crystal, space group, system, method, remark, result, lab value
cubic GaPtLi2, "F-43m, #216", -, DFT (PBEsol), -, bulk modulus 93 GPa, -
L12 Ni3Ge, -, pressure: 12 GPa, DFT (PBEsol), -, lowest optical phonon at the zone centre (negative if imaginary) 192.0 cm⁻¹, -
hexagonal zirconium diboride (ZrB2), "P6/mmm, #191", at the lattice parameters of TaB2, DFT (PBEsol), -, phonon-limited resistivity at 300 K 3.4 μΩ cm, "unstrained ZrB2 (AlB2 type, P6/mmm): resistivity 9.2 μΩ cm (293 K)"
hexagonal rhenium diboride, -, pressure: 12 GPa, DFT (PBEsol), -, lattice constant a 2.857 Å; lattice constant c 7.392 Å; density 13.21 g/cm³; mean distance to the nearest neighbour 1.932 Å; shortest distance from Re to its first shell of neighbours 2.204 Å; longest distance from Re to its first shell of neighbours 2.224 Å, "ReB2 (P63/mmc) at ambient pressure: a = 2.9, c = 7.476 Å (powder X-ray diffraction), density 12.7 g/cm³"
cubic Al3BN4, "P-43m, #215", -, TPSS, -, formation energy -1.19 eV/atom, -
W3Ag, Pm-3m, -, PET-MAD-S 1.6 (machine-learned potential), -, formation energy 0.66 eV/atom, -
B3N2As, I-4m2, "+1.6% biaxial strain in the (001) plane, other dimensions held", HSE06 hybrid DFT, -, theoretical smallest direct gap 2.005 eV, -
trigonal AlBP2, "P3m1, #156", +1.5% axial strain in the [1-100] direction, DFT-LDA, -, "energy relative to the unstrained cell 2.046 meV/atom; uniaxial stress, positive in tension 2.817 GPa", -
tetragonal SnTiY, "P4/nmm, #129", at the lattice parameters of YTiGe, r2SCAN meta-GGA, "doubtful: the average over energy may be far from the value at the Fermi level itself, and can even change the other way", density of states within about 0.2 eV of the Fermi level 0.958 states/eV per atom, -
tetragonal NaKTe, "P4/nmm, #129", -, DFT-LDA, -, hole mass (harmonic mean over directions) 0.637 m_e, -
zinc-blende InP, F-43m, +0.75% biaxial strain in the (001) plane, PET-OMat-S+D3(BJ) (machine-learned potential), -, volume 25.7 Å³/atom, unstrained InP (F-43m): volume 25.27 Å³/atom (diffraction)
tetragonal GaInN2, "P-4m2, #115", "biaxial ε_∥ = +2%, (110) plane", r2SCAN meta-GGA, -, theoretical band gap 0.49 eV, "In0.5Ga0.5N (alloy, wurtzite, P63mc): band gap 1.75 eV (film, 295 K, optical absorption)"
rock-salt calcium sulphide, "Fm-3m, #225", +1.2% axial strain in the [001] direction, PBEsol on HSE06 bands + spin-orbit coupling, -, "electron mobility at 300 K (mean over directions) 77.88 cm²/(V s); electron mobility at 300 K (along the stress) 79.78 cm²/(V s); electron mobility at 300 K (across the stress, on average) 76.93 cm²/(V s)", -
1T-SnSSe, -, "biaxial ε_∥ = +3%, (0001) plane", PBE+D3(BJ), -, bulk modulus 32 GPa, -
beta-tin, -, "biaxial ε_∥ = +4.5%, (001) plane", SevenNet-0 (machine-learned potential), -, volume 30.4 Å³/atom, unstrained Sn (I41/amd): volume 27.05 Å³/atom (diffraction)
antifluorite lithium sulphide, -, pressure: 20 GPa, DFT (PBEsol), without LO-TO splitting, highest zone-center phonon frequency 539 cm-1, "Li2S (Fm-3m) at ambient pressure: highest zone-centre phonon 373 cm⁻¹ (powder, Raman spectroscopy)"
hexagonal NiRu3, "P-6m2, #187", -, DFT (PBEsol), -, lattice constant a 2.665 Å; lattice constant c 8.287 Å; density 11.79 g/cm³; mean distance to the nearest neighbour 2.572 Å, -
rhombohedral ZrSiC2, "R3m, #160", +0.75% axial strain in the [0001] direction, DFT (PBE), -, mean electron effective mass 0.49 m_e, -
hexagonal zinc(II) selenide (ZnSe), "P63/mmc, #194", -, rSCAN, -, volume 18.9 Å³/atom, ZnSe (F-43m): volume 22.76 Å³/atom (diffraction)
zinc-blende aluminum arsenide, "F-43m, #216", "biaxial ε_∥ = +1.6%, (111) plane", DFT (PBE), -, theoretical band gap 1.36 eV, "unstrained AlAs (cubic, F-43m): band gap 2.16 eV (indirect)"
wurtzite CdS, P63mc, -, DFT (PBE), without LO-TO splitting, highest zone-center phonon frequency 282 cm-1, "CdS (F-43m): highest zone-centre phonon 246 cm⁻¹ (film, 4.1 nm, 100 K, in situ resonant Raman)"
hexagonal AlNbMoC, "P-6m2, #187", -, DFT (PBEsol), -, lowest optical phonon at the zone centre (negative if imaginary) 81.57 cm⁻¹; resistivity from phonons at 300 K (in the basal plane) 15.34 μΩ cm; resistivity from phonons at 300 K (along c) 62.21 μΩ cm; electron-phonon coupling constant λ 0.353; electrons' mean free path at 300 K 7.636 nm, -
hexagonal SnAuY, "P63mc, #186", -, r2SCAN meta-GGA, -, volume 23.5 Å³/atom, volume 22.87 Å³/atom (diffraction)
rock-salt lanthanum monosulfide, "Fm-3m, #225", "+3% equibiaxial strain in (001), other strain components zero", DFT (PBEsol), -, "resistivity times mean free path, ρλ (in the basal plane) 12.06 10⁻¹⁶ Ω m²; resistivity times mean free path, ρλ (along c) 10.71 10⁻¹⁶ Ω m²; energy relative to the unstrained cell 30.19 meV/atom; mean in-plane stress, positive in tension 6.004 GPa", -